Simulation summary

Compound; Symmetry; Case; Functional; Result; experiment
AlSc₃N₄; I4/mmm, No. 139; biaxial ε∥ = +0.5%, (001) plane; optB88-vdW; effective mass of electrons 0.24 m_e; -
hexagonal diamond elemental silicon; P6₃/mmc, No. 194; -; GW (G0W0@PBE); calculated direct band gap 1.636 eV; Si (Fd-3m): smallest direct gap 3.4 eV (298 K, at Γ)
rocksalt lithium bromide; -; -; GGA-PBEsol; calculated energy gap 4.98 eV; optical gap 7.2 eV (lowest absorption peak)
ZnSiN₂ (zinc silicon nitride); R3m, No. 160; -; GGA-PBE; calculated energy gap 0.78 eV; -
wurtzite BP; P63mc; +0.8% biaxial strain in the (11-20) plane; SCAN; calculated energy gap 1.26 eV; unstrained BP (F-43m): band gap 2.0 eV (300 K)
YScAl2N4; R-3m; -; GGA-PBEsol; calculated energy gap 0.49 eV; -
NaPF6; Fm-3m; +3% biaxial strain in the (001) plane; HSE06@PBE; calculated energy gap 9.61 eV; -
Cs₂PbCl₆ (caesium hexachloroplumbate(IV)); Fm3̄m, No. 225; biaxial ε∥ = -1.2%, (001) plane; PET-MAD-S 1.6+D3(BJ) (machine-learned potential); "ΔE vs. the undeformed cell 0.754 meV atom⁻¹; mean in-plane stress σ∥ (positive = tensile) -0.288 GPa"; -
cubic antiperovskite K₃BrO; -; in the K₃AuO lattice; DFT-LDA; directionally averaged hole effective mass (harmonic mean) 1.056 m_e; -
Li3Ga2; R-3m; +5.4% shear strain between [0001] and [11-20]; WC; N(E) within ~0.2 eV of EF 0.184 states/eV per atom; -
TlCl (thallous chloride); Fm3̄m, No. 225; -; GGA-PBE; effective mass of electrons 0.35 m_e; TlCl (CsCl structure, Pm-3m): electron mass 0.56 m_e (polaron mass, R point)
TaWCSi; Pmm2, No. 25; -; PET-OMat-S (machine-learned potential); lowest zone-center optical phonon frequency (negative if imaginary) 107.3 cm-1; -